[PBEsol] GeC (space group P3m1), at 5 GPa: cell volume per atom = 11.7 Å^3/atom
[M08-SO] C8H24N6NiO4 (space group P-1, no. 2): calculated energy band gap = 7.45 eV
[LDA] ordered TaSe0.25S2.75 (space group Pm, no. 6), (010) biaxial strain, ε = +1%: DOS near EF (about ±0.4 eV) = 0.196 states/eV per atom
[PET-OMAD-S (machine-learned potential)] Nb7C2N5 (space group Immm, no. 71), (010) biaxial strain, ε = +2%: energy difference ΔE with respect to the unstrained lattice = 15.90 meV/atom, average in-plane stress (tensile positive) = 11.15 GPa
[rev-vdW-DF2] IrTe6Cl3 (space group R-3c, no. 167): calculated energy band gap = 0.93 eV
[MACE-MPA-0+D3(BJ) (machine-learned potential)] CdAl2SnO6 (space group P-3m1, no. 164), (0001) biaxial strain, ε = +2%: cell volume per atom = 11.5 Å^3/atom
[PBEsol] CuInSn2O6 (space group R3, no. 146), -2% [11-20] uniaxial strain: cell volume per atom = 12.4 Å^3/atom
[r2SCAN+rVV10] SnH3BrClF (space group Pnma, no. 62): cell volume per atom = 20.6 Å^3/atom
[r2SCAN+D3(BJ)] AsSb5 (space group Cm, no. 8), (001) biaxial strain, ε = -1.6%: DOS near EF (about ±0.2 eV) = 0.058 states/eV per atom, energy difference ΔE with respect to the unstrained lattice = 2.386 meV/atom, average in-plane stress (tensile positive) = -0.778 GPa
[PBEsol] GaAl2P3 (space group P3m1, no. 156), -0.8% [0001] uniaxial strain (remark: without LO-TO splitting): top zone-centre optical mode = 446 1/cm
[r2SCAN] Ba2Ti13O22 (space group Cmce, no. 64): cell volume per atom = 11.1 Å^3/atom [observed: volume 11.20 Å³/atom (diffraction)]
[vdW-DF3-opt2] ZnTi4In5 (space group P4/mmm, no. 123): cell volume per atom = 19.0 Å^3/atom
[HSE06] PdCuGa2 (space group P4/mmm, no. 123): E_f = -0.42 eV/atom
[GAM] Mn5Te4 (space group I4/m), spins ferromagnetic: magnetic moment per atom = 2.50 μ_B/atom
[rev-vdW-DF2] CrSb3Se6S2 (space group C2/m): DOS near EF (about ±0.4 eV) = 0.340 states/eV per atom, electron spin polarization in an energy window around EF = -0.36 %, largest single-site spin moment (m_max) = 2.289 μB
[PET-OMat-S+D3(BJ) (machine-learned potential)] Na2La2NCl5 (space group I4/mmm, no. 139): E_f = -1.90 eV/atom
[SOGGA] YV2Al4 (space group I4/mmm, no. 139): cell volume per atom = 16.4 Å^3/atom
[PBEsol] FePt3Pd3 (space group Cm, no. 8): cell volume per atom = 14.4 Å^3/atom
[PBEsol] Mo3Co4Sn2 (space group P-3m1, no. 164): DOS near EF (about ±0.2 eV) = 1.093 states/eV per atom, electron spin polarization in an energy window around EF = -28.59 %, largest single-site spin moment (m_max) = 1.327 μB
[HSE06] In2Al2NAs3 (space group Cmmm, no. 65): DOS near EF (about ±0.2 eV) = 0.250 states/eV per atom
[SevenNet-l3i5 (machine-learned potential)] Ti4Ru5Al (space group P4/mmm, no. 123): elastic constant C44 = 62.59 GPa, VRH Poisson's ratio = 0.365, longitudinal wave speed cL in a polycrystal = 6.501 km s⁻¹, transverse acoustic velocity vT in polycrystalline form = 2.995 km s⁻¹, θD from the mean sound velocity = 412.4 K
[r2SCAN] V5Al (space group C2/m), on the lattice of Cr5Al: ⟨dNN⟩ = 2.447 angstrom, average of the 14 shortest interatomic distances from the V site = 2.644 angstrom
[PET-OMat-S (machine-learned potential)] Nb4RuCo4Ni (space group P4/mmm, no. 123): bulk modulus = 188 GPa
[r2SCAN] W3CrO12 (space group Cm, no. 8), pressurized to 5 GPa (remark: doubtful): directionally averaged hole effective mass (harmonic mean) = 1.601 m_0
[HSE06] Co4RhNiAl6 (space group Imm2, no. 44), +1% strain along [001], no Poisson relaxation: magnetic moment per atom = 0.30 μ_B/atom
[WC] Ba2PdNiSb2 (space group P-6m2, no. 187), (0001) biaxial strain, ε = +2.4%: DOS near EF (about ±0.2 eV) = 0.919 states/eV per atom, electron spin polarization in an energy window around EF = -23.90 %, largest single-site spin moment (m_max) = 0.366 μB
[HSE06+D3(BJ)] TiSn2NbSe8 (space group P3m1, no. 156): cell volume per atom = 22.5 Å^3/atom
[evGW0@r2SCAN] Ba3ZrTi2O9 (space group Amm2, no. 38), (001) biaxial strain, ε = -0.5%: calculated energy band gap = 3.89 eV
[r2SCAN] CH2ClI (space group Pna21, no. 33), (001) biaxial strain, ε = +1%: directionally averaged hole effective mass (harmonic mean) = 2.800 m_0
[MS0] ordered Sc3Hf0.5Zr0.5O (space group Cm, no. 8): E_f = -1.22 eV/atom
[HSE06] CrW2CN2 (space group I4/mmm, no. 139): calculated energy band gap = 0.00 eV
[AM05] TiMo2Cu (space group P4mm, no. 99): DOS near EF (about ±0.2 eV) = 0.923 states/eV per atom, mean carrier speed at the Fermi energy = 2.466 10⁵ m/s